DFT results

| Compound | Symmetry | lab value | Method | Remark | Formation energy [eV per atom] |
|---|---|---|---|---|---|
| BaZnGa | P4/nmm | - | HSE06 | doubtful: it includes the strain energy of another functional's geometry | -0.33 |
| ScNbIn | I4mm | - | rev-vdW-DF2 | doubtful: it includes the strain energy of another functional's geometry | -0.02 |
| PbSi$_4$GeC$_4$ | Cm | - | r²SCAN | - | 0.28 |
| MnFeB2 | Amm2 | - | HSE06 | - | -0.16 |
| Y$_2$Rh$_2$Sb | Immm | - | PET-OMat-S (machine-learned potential) | - | -0.90 |
| ditin trisulfide | R$\bar{3}$m | Sn2S3 (Pnma): formation enthalpy = -254 kJ/mol (at 298 K, by Knudsen effusion) | MACE-MPA-0 (machine-learned potential) | doubtful: it includes the strain energy of another functional's geometry | -0.32 |
| La4N2Te3 | C2/c | - | optB88-vdW | doubtful: it includes the strain energy of another functional's geometry | -1.71 |
| Hf$_2$PtSe$_3$STe$_2$ | Cm | - | rVV10 | - | -0.82 |
| TaV$_2$CN$_2$ | Cm | - | HSE06 | doubtful: it includes the strain energy of another functional's geometry | -0.88 |
| titanite-type CaSi$_2$O$_5$ | C2/c | CaSi2O5 (P-1): formation enthalpy = -2483 kJ/mol (by high-temperature oxide melt calorimetry) | r2SCAN+rVV10 | - | -3.19 |
| NiRu2 | P-3m1 | - | r²SCAN | - | 0.18 |
| Sc2N | P63mc | - | LDA | - | -1.56 |